{"compound": "CuAu-ordered Ga0.5Al0.5As", "space_group": "P-4m2", "method": "PET-OMAD-S (machine-learned potential)", "volume per atom [A^3/atom]": 22.8}
{"compound": "GaAlO3", "space_group": "R3c", "method": "WC", "calculated smallest direct gap [eV]": 3.773, "experiment": "GaAlO3 (alloy, R-3c): band gap 6.45 eV (film, XPS energy-loss onset)"}
{"compound": "Sn4GeSeTe4", "space_group": "R3m", "method": "MACE-MPA-0 (machine-learned potential)", "volume per atom [A^3/atom]": 31.3}
{"compound": "BaCaTi2O6", "space_group": "P4/mmm", "method": "DFT-PBEsol", "electron effective mass m* [m0]": 0.55}
{"compound": "Al3NPSb", "space_group": "P3m1", "system": "+1.5% uniaxial strain along [11-20]", "method": "DFT (LDA)", "calculated bandgap energy [eV]": 0.00}
{"compound": "TiCoSi", "space_group": "P-62m", "system": "+0.5% biaxial strain in the (0001) plane", "method": "DFT-PBE", "electronic density of states near the Fermi level (within about 0.2 eV) [states/eV per atom]": 0.786, "energy relative to the unstrained structure [meV per atom]": 0.684, "mean biaxial stress (tension positive) [GPa]": 1.404}
{"compound": "NbMnCoGa", "space_group": "F-43m", "method": "DFT-PBE", "density of states at the Fermi energy [states/eV per atom]": 0.084}
{"compound": "Na2Hf3Cl8", "space_group": "R3m", "method": "DFT-PBEsol", "electron effective mass m* [m0]": 0.90}
{"compound": "Y2MgP2Br2", "space_group": "R3m", "method": "DFT-r2SCAN", "electron effective mass m* [m0]": 0.43}
{"compound": "Hf2ZrTiS8", "space_group": "I-42m", "method": "DFT-PBEsol", "remark": "without LO-TO splitting", "highest Γ-point phonon frequency [cm^-1]": 399}
{"compound": "Sr2ZrTiO6", "space_group": "I4/m", "system": "-0.5% uniaxial strain along [001]", "method": "PET-MAD-S 1.6 (machine-learned potential)", "energy relative to the unstrained structure [meV per atom]": 0.301, "uniaxial stress σ (positive in tension) [GPa]": -1.442}
{"compound": "rock salt SnS", "method": "DFT-r2SCAN", "volume per atom [A^3/atom]": 24.5, "experiment": "volume 24.39 Å³/atom (diffraction)"}
{"compound": "SnWO5", "space_group": "Cc", "method": "PET-OMat-S (machine-learned potential)", "remark": "without LO-TO splitting", "highest Γ-point phonon frequency [cm^-1]": 935}
{"compound": "rock-salt HgSe", "space_group": "Fm-3m", "method": "DFT-PBE", "remark": "doubtful: it includes the strain energy of another functional's geometry", "ΔHf [eV per atom]": -0.04, "experiment": "HgSe (F-43m): formation enthalpy -0.224 eV/atom"}
{"compound": "SnGe3Si2N8", "space_group": "C2", "method": "DFT-PBEsol", "electron effective mass m* [m0]": 0.28}
{"compound": "Y3In4AlN8", "space_group": "C222", "system": "+4.5% uniaxial strain along [100]", "method": "HSE06@PBE", "calculated smallest direct gap [eV]": 1.883}